TiFeSi2 (space group Fm-3m, cubic), keeping the MnFeSi2 lattice by PBEsol => single-crystal elastic constant C44 39.80 GPa, maximum site-projected spin moment 1.003 μB, ν_VRH 0.464, longitudinal wave speed cL in a polycrystal 7.629 km s⁻¹
Zr3FeCu (space group Fmmm, orthorhombic) by EAM (force field) => lowest q = 0 optical phonon frequency ν_opt (minus sign if imaginary) 10.98 1/cm
BiTaO4 (space group P2/c, monoclinic), keeping the InTaO4 lattice by SevenNet-l3i5+D3(BJ) (machine-learned potential) => arithmetic mean of the Voigt and Reuss shear moduli 44.84 GPa, E_Hill 120.0 GPa, ν_VRH 0.338, longitudinal wave speed cL in a polycrystal 4.239 km s⁻¹, polycrystalline shear wave velocity 2.097 km s⁻¹, Debye temperature from elastic wave velocities 303.4 K
B5P2AsSb2 (space group P1, triclinic), P1-ordered, unlike-pair fraction 44% by PBEsol => ΔE vs. C2 order 7.547 meV per atom
ScTiRuIn (space group P4mm, tetragonal) by PET-MAD-S 1.6 (machine-learned potential) => single-crystal elastic constant C44 53.30 GPa, ν_VRH 0.269, longitudinal wave speed cL in a polycrystal 4.690 km s⁻¹, polycrystalline shear wave velocity 2.636 km s⁻¹, Debye temperature from elastic wave velocities 330.8 K
C6H4ClN3 (space group P-1, triclinic) by optPBE-vdW (remark: doubtful) => me* 4.03 m₀
C18H10I2O2S2 (space group P2_1/c, monoclinic) by r2SCAN+D3(BJ)-ATM => ΔHf -0.11 eV per atom
Cd2Zn3S2Te3 (space group R3m, rhombohedral), (0001) biaxial strain, ε = -2% by r2SCAN => volume per atom 26.6 Å³/atom
ordered GaP0.6As0.4 (space group C2, monoclinic) by PET-MAD-S 1.6 (machine-learned potential) => volume per atom 21.2 Å³/atom
AsOF (space group P21) by HSE06+D3(BJ) (remark: doubtful) => reciprocal of the direction-averaged inverse hole effective mass 1.903 m₀
TlAlW2O8 (space group P-3m1, trigonal) by HSE06+BSE => binding energy of the lowest Q = 0 exciton 2.521 eV, energy of the first bright exciton 4.234 eV, photon energy at which the absorption coefficient reaches 10 μm⁻¹ 5.048 eV, reflectivity at 589 nm 9.091 %, 589 nm refractive index 1.863
PdAgCuS4 (space group Imma), at 6 GPa by WC (remark: doubtful: the average over energy may be far from the value at the Fermi level itself, and can even change the other way) => density of states N(E) averaged over approximately EF ± 0.4 eV 0.466 states/eV per atom
Nb5Mo (space group P4/mmm, tetragonal) by SCAN+rVV10 => calculated band gap 0.00 eV
Sc3As2Te (space group P6_3/mmc, hexagonal) by SCAN+rVV10 => density of states N(E) averaged over approximately EF ± 0.4 eV 0.303 states/eV per atom
orthorhombic NiGe (space group Pnma, orthorhombic), (001) biaxial strain, ε = +2% by PET-OMAD-S (machine-learned potential) => volume per atom 13.3 Å³/atom; vs experimental value: unstrained NiGe (Pnma): volume 13.40 Å³/atom (diffraction)
LuGa2 (space group P6/mmm, hexagonal) by PET-MAD-S 1.6 (machine-learned potential) (remark: doubtful: it relaxed to a cell whose proportions differ from the given one's by over 8%) => lowest q = 0 optical phonon frequency ν_opt (minus sign if imaginary) 27.68 1/cm
MnRu5Ga4 (space group P4/mmm), on the lattice of MnCo5Ga4 by r2SCAN => density of states N(E) averaged over approximately EF ± 0.2 eV 0.561 states/eV per atom, spin polarization near the Fermi level 17.29 %, arithmetic mean of the Voigt and Reuss shear moduli 175.4 GPa, E_Hill 461.2 GPa, single-crystal elastic constant C11 567.0 GPa, single-crystal elastic constant C12 333.4 GPa
chalcopyrite CuAlTe2, ε_[001] = -1.5%, uniaxial by HSE06 => calculated band gap 2.20 eV; vs experimental value: unstrained CuAlTe2 (chalcopyrite, I-42d): band gap 2.06 eV (300 K)
Ba2PbZr3O9 (space group C2, monoclinic) by PBEsol => me* 0.63 m₀
BaGe7P10 (space group P1) by HSE06 => calculated band gap 1.37 eV
ZrCoNiZn (space group F222, orthorhombic), (110) biaxial strain, ε = -3% by r2SCAN => volume per atom 13.4 Å³/atom
BaTiO3 (space group Pm-3m, cubic), keeping the BaTaO3 lattice by PET-MAD-S 1.6 (machine-learned potential) => arithmetic mean of the Voigt and Reuss shear moduli 93.44 GPa, E_Hill 226.0 GPa, single-crystal elastic constant C11 226.4 GPa, single-crystal elastic constant C12 81.28 GPa, single-crystal elastic constant C44 110.7 GPa, ν_VRH 0.209; vs experimental value: unstrained BaTiO3 (P4mm): shear modulus 37 GPa (298 K), Poisson's ratio 0.3 (ceramic, approximate value); unstrained BaTiO3 (cubic, Pm-3m): Young's modulus 120 GPa (ceramic, above Tc), C11 214 GPa, C12 140 GPa, C44 119 GPa
Ti3MoCo2Si3 (space group Amm2, orthorhombic), (001) biaxial strain, ε = -2% by HSE06 => calculated band gap 0.00 eV
Sc3InAlN5 (space group R3m, rhombohedral) by PET-OMat-S (machine-learned potential) => volume per atom 11.2 Å³/atom